Calculations on MoPb$_{2}$ in No. 180 with DFT (PBEsol) yield an arithmetic mean of the Voigt and Reuss shear moduli of 46.59 GPa, a VRH-averaged elastic modulus E of 121.8 GPa, an elastic modulus C$_{11}$ of 151.9 GPa, an elastic modulus C$_{12}$ of 67.51 GPa, an elastic modulus C$_{13}$ of 77.00 GPa and an elastic modulus C$_{33}$ of 217.0 GPa.
With SevenNet-l3i5 (machine-learned potential), we obtain for Cd$_{3}$HgS$_{3}$Se in No. 6 an arithmetic mean of the Voigt and Reuss shear moduli of 14.76 GPa and a VRH-averaged elastic modulus E of 40.37 GPa.
Calculations on In$_{2}$Al$_{5}$P$_{7}$ in No. 160 with PET-OMAD-S (machine-learned potential) yield an arithmetic mean of the Voigt and Reuss shear moduli of 36.87 GPa, a VRH-averaged elastic modulus E of 95.36 GPa, an elastic modulus C$_{11}$ of 133.1 GPa, an elastic modulus C$_{12}$ of 52.44 GPa, an elastic modulus C$_{13}$ of 43.53 GPa and an elastic modulus C$_{33}$ of 146.8 GPa.
With PET-OMat-S (machine-learned potential), we obtain for TiAl in No. 123 (lattice parameters set to MnAl values) an arithmetic mean of the Voigt and Reuss shear moduli of 99.49 GPa, a VRH-averaged elastic modulus E of 260.4 GPa, an elastic modulus C$_{11}$ of 333.6 GPa, an elastic modulus C$_{12}$ of 149.2 GPa, an elastic modulus C$_{13}$ of 203.9 GPa and an elastic modulus C$_{33}$ of 263.1 GPa. In the lab, unstrained TiAl (L1_0, P4/mmm) shows a Young's modulus of 173 GPa (298 K). In the lab, unstrained TiAl (γ, P4/mmm) shows a shear modulus of 70.1 GPa.
Calculations on Ga$_{2}$AlAs$_{3}$ in No. 156 with DFT (PBE) yield an arithmetic mean of the Voigt and Reuss shear moduli of 39.99 GPa, a VRH-averaged elastic modulus E of 99.44 GPa, an elastic modulus C$_{11}$ of 125.1 GPa, an elastic modulus C$_{12}$ of 38.70 GPa and an elastic modulus C$_{13}$ of 30.38 GPa.
Calculations on Ta$_{2}$Nb$_{3}$P$_{5}$ in No. 187 with PET-MAD-S 1.6 (machine-learned potential) yield an arithmetic mean of the Voigt and Reuss shear moduli of 112.7 GPa, a VRH-averaged elastic modulus E of 276.6 GPa, an elastic modulus C$_{11}$ of 259.8 GPa, an elastic modulus C$_{12}$ of 93.39 GPa, an elastic modulus C$_{13}$ of 120.3 GPa and an elastic modulus C$_{33}$ of 359.8 GPa.
With MACE-MPA-0 (machine-learned potential), we obtain for MgSnN2 in P3m1 an arithmetic mean of the Voigt and Reuss shear moduli of 53.39 GPa, a VRH-averaged elastic modulus E of 138.9 GPa, an elastic modulus C$_{11}$ of 201.4 GPa, an elastic modulus C$_{12}$ of 98.29 GPa, an elastic modulus C$_{13}$ of 68.04 GPa and an elastic modulus C$_{33}$ of 181.7 GPa.
Calculations on Na$_{2}$PdC$_{2}$ in No. 164 with r2SCAN meta-GGA yield an arithmetic mean of the Voigt and Reuss shear moduli of 21.52 GPa, a VRH-averaged elastic modulus E of 56.36 GPa, an elastic modulus C$_{11}$ of 50.07 GPa, an elastic modulus C$_{12}$ of 22.14 GPa and an elastic modulus C$_{13}$ of 17.06 GPa.
With EAM (force field), we obtain for L12 Pt$_{3}$Ag in No. 221 an arithmetic mean of the Voigt and Reuss shear moduli of 64.88 GPa, a VRH-averaged elastic modulus E of 179.6 GPa, an elastic modulus C$_{11}$ of 316.7 GPa, an elastic modulus C$_{12}$ of 228.3 GPa, an elastic modulus C$_{44}$ of 83.92 GPa and a Poisson's ratio from the Hill-averaged bulk and shear moduli of 0.384.
Calculations on cubic perovskite SrTiO$_{3}$ with r2SCAN meta-GGA yield an arithmetic mean of the Voigt and Reuss shear moduli of 122.8 GPa, a VRH-averaged elastic modulus E of 303.3 GPa, an elastic modulus C$_{11}$ of 356.7 GPa, an elastic modulus C$_{12}$ of 108.4 GPa and an elastic modulus C$_{44}$ of 121.8 GPa. Measurements on it find a shear modulus of 112.8 GPa (pulse-echo ultrasonics at ambient conditions), a Young's modulus of 267 GPa, a C11 of 316 GPa (cubic, single crystal, 298 K, adiabatic), a C12 of 102 GPa (single crystal) and a C44 of 120.8 GPa (cubic perovskite, single crystal, 295 K, resonant ultrasound spectroscopy).
Calculations on Co$_{2}$PtNi$_{5}$ in No. 123 with PET-OMat-S (machine-learned potential) yield an arithmetic mean of the Voigt and Reuss shear moduli of 94.61 GPa, a VRH-averaged elastic modulus E of 242.6 GPa, an elastic modulus C$_{11}$ of 268.7 GPa, an elastic modulus C$_{12}$ of 142.9 GPa, an elastic modulus C$_{13}$ of 147.0 GPa and an elastic modulus C$_{33}$ of 257.3 GPa.
Calculations on BaZnAsF in No. 129 with PET-MAD-S 1.6+D3(BJ) (machine-learned potential) yield an arithmetic mean of the Voigt and Reuss shear moduli of 31.28 GPa, a VRH-averaged elastic modulus E of 78.52 GPa, an elastic modulus C$_{11}$ of 111.2 GPa, an elastic modulus C$_{12}$ of 21.21 GPa, an elastic modulus C$_{13}$ of 38.47 GPa and an elastic modulus C$_{33}$ of 67.94 GPa.
With MACE-MPA-0 (machine-learned potential), we obtain for CdMn$_{5}$Te$_{6}$ in No. 12 (remark: doubtful: it relaxed to a cell whose proportions differ from the given one's by over 8%) an arithmetic mean of the Voigt and Reuss shear moduli of 15.08 GPa and a VRH-averaged elastic modulus E of 40.46 GPa.
With Stillinger-Weber (force field), we obtain for ZnHg$_{5}$S$_{6}$ in No. 6 an arithmetic mean of the Voigt and Reuss shear moduli of 22.80 GPa, a VRH-averaged elastic modulus E of 61.60 GPa, a Poisson's ratio from the Hill-averaged bulk and shear moduli of 0.351, an isotropic aggregate V$_{P}$ of 3.710 km/s, a transverse sound velocity v$_{t}$ of the polycrystalline aggregate of 1.777 km/s and a Debye temperature from elastic wave velocities of 205.8 K.
With GFN1-xTB (tight binding), we obtain for SiSn in No. 186 an arithmetic mean of the Voigt and Reuss shear moduli of 21.40 GPa, a VRH-averaged elastic modulus E of 57.73 GPa, an elastic modulus C$_{11}$ of 89.13 GPa, an elastic modulus C$_{12}$ of 51.59 GPa, an elastic modulus C$_{13}$ of 41.98 GPa and an elastic modulus C$_{33}$ of 125.8 GPa.
Calculations on SrBaHf2O6 in Fm-3m with SevenNet-l3i5 (machine-learned potential) yield an arithmetic mean of the Voigt and Reuss shear moduli of 97.89 GPa, a VRH-averaged elastic modulus E of 244.2 GPa, an elastic modulus C$_{11}$ of 322.5 GPa, an elastic modulus C$_{12}$ of 80.02 GPa, an elastic modulus C$_{44}$ of 84.81 GPa and a Poisson's ratio from the Hill-averaged bulk and shear moduli of 0.247.
With GFN1-xTB (tight binding), we obtain for hcp Ru in P63/mmc an arithmetic mean of the Voigt and Reuss shear moduli of 145.7 GPa, a VRH-averaged elastic modulus E of 356.6 GPa, an elastic modulus C$_{11}$ of 411.9 GPa, an elastic modulus C$_{12}$ of 114.0 GPa, an elastic modulus C$_{13}$ of 106.0 GPa and an elastic modulus C$_{33}$ of 464.9 GPa. In the lab, it shows a shear modulus of 172 GPa, a Young's modulus of 413.8 GPa (hcp), a C11 of 562.6 GPa (hcp), a C12 of 187.8 GPa (hcp, single crystal, 298 K), a C13 of 168.2 GPa (hcp, single crystal, 298 K) and a C33 of 640.5 GPa.
Calculations on Fe2CoPd2Ni3 in Pmm2 with EAM (force field) yield an arithmetic mean of the Voigt and Reuss shear moduli of 51.54 GPa and a VRH-averaged elastic modulus E of 139.0 GPa.
With PET-OMat-S (machine-learned potential), we obtain for MnRhAsBi in No. 156 an arithmetic mean of the Voigt and Reuss shear moduli of 24.99 GPa, a VRH-averaged elastic modulus E of 67.28 GPa, an elastic modulus C$_{11}$ of 96.74 GPa, an elastic modulus C$_{12}$ of 48.65 GPa, an elastic modulus C$_{13}$ of 66.98 GPa and an elastic modulus C$_{33}$ of 105.8 GPa.
With SevenNet-0 (machine-learned potential), we obtain for HgMg3S2Se2 in P3m1 an arithmetic mean of the Voigt and Reuss shear moduli of 15.30 GPa, a VRH-averaged elastic modulus E of 41.42 GPa, an elastic modulus C$_{11}$ of 68.61 GPa, an elastic modulus C$_{12}$ of 40.18 GPa, an elastic modulus C$_{13}$ of 30.58 GPa and an elastic modulus C$_{33}$ of 84.43 GPa.
With CHGNet 0.3.0 (machine-learned potential), we obtain for Sr2VMnO6 in P4/mmm an arithmetic mean of the Voigt and Reuss shear moduli of 59.37 GPa, a VRH-averaged elastic modulus E of 154.5 GPa, an elastic modulus C$_{11}$ of 199.5 GPa, an elastic modulus C$_{12}$ of 106.5 GPa, an elastic modulus C$_{13}$ of 93.40 GPa and an elastic modulus C$_{33}$ of 184.5 GPa.
With DFT (PBEsol), we obtain for Sn$_{2}$GeSi$_{7}$ in No. 44 an arithmetic mean of the Voigt and Reuss shear moduli of 45.85 GPa, a VRH-averaged elastic modulus E of 114.7 GPa, a Poisson's ratio from the Hill-averaged bulk and shear moduli of 0.251, an empirical Vickers hardness estimate of 6.923 GPa, an isotropic aggregate V$_{P}$ of 6.111 km/s and a transverse sound velocity v$_{t}$ of the polycrystalline aggregate of 3.526 km/s.
With PET-OMAD-S (machine-learned potential), we obtain for HfTi$_{2}$N$_{3}$ in No. 164 an arithmetic mean of the Voigt and Reuss shear moduli of 154.7 GPa, a VRH-averaged elastic modulus E of 385.9 GPa, an elastic modulus C$_{11}$ of 439.8 GPa, an elastic modulus C$_{12}$ of 125.2 GPa, an elastic modulus C$_{13}$ of 185.2 GPa and an elastic modulus C$_{33}$ of 419.0 GPa.
With MACE-MPA-0 (machine-learned potential), we obtain for CoAl$_{2}$ in No. 164 an arithmetic mean of the Voigt and Reuss shear moduli of 47.97 GPa, a VRH-averaged elastic modulus E of 125.9 GPa, an elastic modulus C$_{11}$ of 159.6 GPa, an elastic modulus C$_{12}$ of 84.30 GPa, an elastic modulus C$_{13}$ of 64.57 GPa and an elastic modulus C$_{33}$ of 280.9 GPa.